First-principles data

ordered Ga0.5In0.5SbTe3 (Imm2, no. 44) was studied in HISS, where its DOS within ~0.2 eV of EF equals 0.314 states/eV per atom.

Within r2SCAN+rVV10, Cl2 H4 Lu1 S4 Y1 (Pm, no. 6) is found to have a volume per atom of 17.9 A^3/atom.

N4 Ti3 (R-3m, no. 166) was studied in PET-OMat-S (machine-learned potential), where its GH equals 71.90 GPa, its VRH Young's modulus equals 194.0 GPa, its C11 equals 397.6 GPa, its C12 equals 177.1 GPa, its C13 equals 144.6 GPa and its C33 equals 257.5 GPa.

Within evGW0@r2SCAN, ordered Sr0.5Ca0.5HfO3 (Imm2, no. 44) is found to have a calculated minimum direct band gap of 6.304 eV.

3R-MoSe2 (R3m, no. 160) (+0.5% [1-100] uniaxial strain) was studied in rVV10 (remark: without LO-TO splitting), where its maximum zone-center phonon frequency (no LO-TO splitting) equals 327 cm⁻¹. Experimentally, MoSe2 (2H, P63/mmc) has a highest zone-centre phonon of 353 cm⁻¹ (few layers, film, 2 layers, 300 K, confocal Raman).

ordered CsRb0.5K0.5ClF (P2/m, no. 10) was studied in DFT-r2SCAN, where its maximum zone-centre vibrational frequency of the computational cell equals 206.9 cm⁻¹.

Within DFT (LDA), F (Cmce, no. 64) (under 2 GPa) is found to have a volume per atom of 10.3 A^3/atom.

MgGeO3 ilmenite was studied in DFT-PBEsol, where its GH equals 99.78 GPa, its VRH Young's modulus equals 252.2 GPa, its C11 equals 357.1 GPa, its C12 equals 138.1 GPa, its C13 equals 84.38 GPa and its C33 equals 291.7 GPa.

S6 Sn3 Te2 Ti1 (P3m1, no. 156) (-3% [11-20] uniaxial strain) was studied in rVV10, where its DOS within ~0.4 eV of EF equals 0.346 states/eV per atom, its E(ε) − E(0) equals 5.924 meV atom⁻¹ and its σ (uniaxial, tension positive) equals -2.393 GPa.

Within DFT-PBEsol, VWCN (P3m1) is found to have an incompressibility of 369 GPa.

Hf2SnS4Se2 (P-3m1) was studied in SCAN+rVV10, where its directionally averaged hole effective mass (harmonic mean) equals 0.552 mₑ.

Within DFT-PBEsol, Mg2ScZrAu2Cu2 (P-4m2) is found to have a lowest zone-centre optic mode frequency (negative when imaginary) of 37.13 cm⁻¹, a ρph(300 K) in the ab plane of 32.22 uOhm cm, a c-axis resistivity due to electron-phonon scattering at 300 K of 27.90 uOhm cm, an electron-phonon mass enhancement parameter λ of 0.572 and an electron mean free path λ (300 K) of 4.188 nm.

Within DFT-HSE06, C1 N2 Ti1 V2 (P3m1, no. 156) is found to have a θD from elastic constants of 952.0 K.

Within DFT-HSE06, Mg6 O1 S3 Se2 (P1, no. 1) is found to have a volume per atom of 21.4 A^3/atom.

C6 Nb1 Si5 (P3m1, no. 156) was studied in DFT-PBEsol, where its DOS within ~0.4 eV of EF equals 0.233 states/eV per atom.

Al1 Mo7 (P4/mmm, no. 123) was studied in DFT-r2SCAN, where its DOS within ~0.2 eV of EF equals 0.721 states/eV per atom.

Within AM05, Ir1 Rh1 Sn1 Zn1 (F-43m, no. 216) (keeping the IrRhZnGa lattice) is found to have a DOS within ~0.2 eV of EF of 0.467 states/eV per atom and an average band velocity magnitude at EF of 4.248 10⁵ m/s.

Within DFT-r2SCAN, Mg1 Rh1 Zr2 (P4mm, no. 99) (under 1.5 GPa) is found to have a lowest zone-centre optic mode frequency (negative when imaginary) of 128.8 cm⁻¹.

Within MACE-MPA-0 (machine-learned potential), As2 Cu1 Mg2 O8 (P-1, no. 2) (remark: without LO-TO splitting) is found to have a maximum zone-center phonon frequency (no LO-TO splitting) of 851 cm⁻¹.

Within BLYP, 1T-PdSe2 (under 20 GPa) is found to have a lowest zone-centre optic mode frequency (negative when imaginary) of 109.6 cm⁻¹.

Within DFT-r2SCAN, Ge9C (R3m) (-0.8% uniaxial strain along [0001]) (remark: without LO-TO splitting) is found to have a maximum zone-center phonon frequency (no LO-TO splitting) of 643 cm⁻¹.

Within DFT-r2SCAN, La2S3 (P-3m1) is found to have a ρ of 4.613 g cm⁻³, a mean distance to the closest neighbouring atom of 2.882 angstrom, a lattice parameter along the a axis of 4.652 angstrom, a c lattice constant of 7.183 angstrom and an average distance from the S site to its first coordination shell of 2.988 angstrom. In experiments on La2S3 (D7_3, I-43d), the density is 4.86 g/cm³.

Fe2 Pd1 (Cmmm, no. 65) was studied in EAM (force field), where its incompressibility equals 153 GPa.

RuW2C2N (Amm2) was studied in HISS, where its volume per atom equals 9.9 A^3/atom.